Simulation summary

LiAgCl2 in R3m by optB88-vdW -> c33 47.90 GPa, c44 3.82 GPa, νH 0.424, polycrystalline longitudinal elastic wave velocity vl 3.055 km s⁻¹, vt (polycrystal) 1.109 km s⁻¹, Debye temperature derived from elastic moduli 130.5 K
Ga2SeS in P-3m1 by r2SCAN+rVV10 -> c33 35.69 GPa, c44 9.69 GPa, νH 0.240
Ag2ClBr in R-3m by DFT-LDA -> c33 71.78 GPa, c44 16.89 GPa, νH 0.424, polycrystalline longitudinal elastic wave velocity vl 3.455 km s⁻¹, vt (polycrystal) 1.257 km s⁻¹, Debye temperature derived from elastic moduli 155.4 K
Ta2ZrN3 in P-62m by DFT (PBE) -> c33 621.5 GPa, c44 153.9 GPa
Be12Co in I4/mmm by DFT (PBE) -> c33 312.7 GPa, c44 69.13 GPa
InAl2P3 in P3m1 by DFT (PBEsol) -> c33 152.4 GPa, c44 35.36 GPa
NaLaHf2O6 in P4/mmm, at 12 GPa by revPBE+U -> c33 405.0 GPa, c44 55.38 GPa
aluminum tantalate in I4_1/amd by r2SCAN meta-GGA -> c33 463.5 GPa, c44 88.69 GPa, νH 0.329, polycrystalline longitudinal elastic wave velocity vl 7.524 km s⁻¹, vt (polycrystal) 3.799 km s⁻¹, Debye temperature derived from elastic moduli 577.8 K
wurtzite cadmium selenide in P6_3mc by revPBE+D3(BJ) -> c33 78.68 GPa, c44 9.07 GPa, νH 0.410, polycrystalline longitudinal elastic wave velocity vl 3.442 km s⁻¹, vt (polycrystal) 1.347 km s⁻¹, Debye temperature derived from elastic moduli 148.7 K [observed: C33 84.5 GPa (at room temperature, on a single crystal), C44 13.17 GPa (single crystal, 298 K), Poisson's ratio 0.37, longitudinal speed of sound 3.63 km/s, transverse speed of sound 1.54 km/s (300 K), Debye temperature 181 K]
wurtzite gallium arsenide in P6_3mc by DFT (PBEsol) -> c33 155.1 GPa, c44 34.44 GPa, νH 0.246, theoretical Vickers hardness (Hv, empirical model) 6.451 GPa, polycrystalline longitudinal elastic wave velocity vl 4.889 km s⁻¹, vt (polycrystal) 2.839 km s⁻¹ [observed: GaAs (F-43m): Poisson's ratio 0.24, longitudinal speed of sound 5.24 km/s, transverse speed of sound 3.35 km/s (300 K); GaAs (zinc blende, F-43m): microindentation hardness 721 kgf/mm² (20 g load, PMT-3 microhardness tester)]
Ga2TeSe in P-3m1 by PBE+D3(BJ) -> c33 34.90 GPa, c44 9.83 GPa, νH 0.243
Ge3Sn in P-4m2 by DFT (PBEsol) -> c33 94.55 GPa, c44 45.71 GPa, νH 0.241, theoretical Vickers hardness (Hv, empirical model) 5.554 GPa, polycrystalline longitudinal elastic wave velocity vl 4.450 km s⁻¹, vt (polycrystal) 2.599 km s⁻¹